β-Ga2O3 in C2/m, (100) surface, 6.1 Å film
functional: RPBE
calculated band-gap energy: 2.24 eV
measured: bulk Ga2O3 (β, C2/m): optical gap 4.7 eV (single crystal, (100) face, UV transmission)

TaNI in #156
functional: vdW-DF-cx
calculated band-gap energy: 0.00 eV

TiSiO₄ in #65
functional: LAK
calculated band-gap energy: 1.70 eV

BaSr₂Ti₃O₉ in #164
functional: HSE06
calculated band-gap energy: 3.29 eV

CoPdPtNi in Pm
functional: GGA-PBEsol
calculated band-gap energy: 0.00 eV

KTlCl2 in P-3m1, (10-10) surface, 7.5 Å film
functional: HSE06@PBE
calculated band-gap energy: 4.64 eV

zinc blende AlAs
functional: GW (G0W0 from PBE)
calculated band-gap energy: 1.94 eV
measured: band gap 2.15 eV (300 K)

Cd₂NF in #166
functional: AM05
calculated band-gap energy: 0.00 eV
measured: Cd2NF (alloy, Fm-3m): optical gap 2.48 eV (298 K, UV-vis diffuse reflectance)